Computed values

According to DFT (PBEsol), SrCdF₄ (space group #166) has a formation energy per atom of -3.05 eV/atom. At the DFT (PBE) level, HfTi₃O₈ (space group #71) (+1.2% isotropic strain within the (001) plane) shows a calculated minimum direct energy gap of 2.033 eV. According to MACE-MPA-0 (machine-learned potential), HfSnSi₂O₈ (space group #119) (+3% biaxial strain in (110), no Poisson relaxation) has a strain energy per atom of 28.70 meV/atom and an average in-plane normal stress (+ tensile, − compressive) of 13.11 GPa. According to DFT (PBEsol), LuAgS₂ (space group #141) has an atomic volume of 20.2 Å^3/atom. At the DFT-LDA level, Fe₂Co₅ (space group #139) (remark: doubtful) shows a magnetic moment of 0.30 μ_B/atom. According to DFT (r2SCAN), Ga₂AlP₃ (space group #156) has a lowest optical-branch frequency at the BZ center (negative for an imaginary mode) of 54.21 cm⁻¹. According to DFT (r2SCAN), BaSrZr2O6 (space group R3m) (remark: doubtful) has an orientationally averaged effective hole mass (harmonic average) of 1.303 mₑ. At the SevenNet-l3i5 (machine-learned potential) level, Cu4Ga2O7 (space group P63/mmc) (remark: without LO-TO splitting) shows a highest Γ-point phonon frequency of 618 cm⁻¹. At the DFT (PBE) level, PdCo₃Si₂ (space group #164) (under an applied pressure of 3 GPa) shows a magnetic moment of 0.18 μ_B/atom. Experiment gives unstrained Sb2SeTe2 (R-3m) a volume of 30.32 Å³/atom (302 K, diffraction). At the PBE+D3(BJ) level, Sb₂SeTe₂ (space group #160) (uniaxial strain ε = -1% along [112̄0]) shows an atomic volume of 29.4 Å^3/atom. According to DFT (r2SCAN), WMoO₄ (space group #8) (under an applied pressure of 3 GPa) (remark: doubtful) has an electron effective mass of 0.64 mₑ. According to DFT (PBEsol), Mg₃ZnO₄ (space group #166) (remark: doubtful: it includes the strain energy of another functional's geometry) has an energy relative to the P3m1 phase of -73.28 meV/atom. According to DFT (r2SCAN), Mn2IrPd (space group P4/mmm) has a magnetic moment of 0.00 μ_B/atom. According to PET-OMAD-S (machine-learned potential), Ga₃Al₂NP₄ (space group #160) has an atomic volume of 18.3 Å^3/atom. In experiments on In2Ge2O7 (C2/m), the band gap is 4.43 eV. At the DFT (PBEsol) level, thortveitite-type In₂Ge₂O₇ shows a calculated VBM–CBM gap of 1.99 eV. According to DFT-LDA, Ca₂PCl (space group #156) (remark: without LO-TO splitting) has a highest Γ-point phonon frequency of 280 cm⁻¹. According to revPBE, KCu₃VS₄ (space group #215) has a lowest optical-branch frequency at the BZ center (negative for an imaginary mode) of 65.35 cm⁻¹. At the revTPSS level, Ge₃Si₇ (space group #44) (+1.5% isotropic strain within the (001) plane) (remark: doubtful: the gap is so narrow that the bands may be inverted) shows an orientationally averaged effective hole mass (harmonic average) of 0.176 mₑ. According to PET-MAD-S 1.6 (machine-learned potential), Pt₃IrAl₄ (space group #146) (uniaxial strain ε = +2% along [0001]) has an atomic volume of 14.5 Å^3/atom. According to PET-MAD-S 1.6 (machine-learned potential), Ta3WHfC5 (space group Imm2) has an atomic volume of 11.2 Å^3/atom. According to rVV10, PbSiP₂ (space group #160) (under an applied pressure of 8 GPa) has a lattice parameter along the a axis of 3.578 Å, a lattice constant c of 24.15 Å, a ρ of 5.529 g cm⁻³, a mean distance to the closest neighbouring atom of 2.331 Å, a shortest Si–neighbor distance in the first coordination shell of 2.191 Å and a maximum first-shell bond length around silicon of 2.283 Å. When unstrained C (diamond, Fd-3m) is measured, the electron mass is 0.386 m_e (single crystal, conductivity, time-resolved cyclotron resonance). According to RPBE, lonsdaleite (C) (space group P63/mmc) (+0.8% biaxial strain in the (0001) plane) has an electron effective mass of 0.39 mₑ. According to DFT (r2SCAN), MgLi₂P (space group #62) has a density of states N(E) averaged over approximately EF ± 0.4 eV of 0.261 states/eV per atom. According to DFT-LDA, HfMoO₅ (space group #6) (uniaxial strain ε = +3% along [100]) (remark: doubtful) has an electron effective mass of 0.72 mₑ.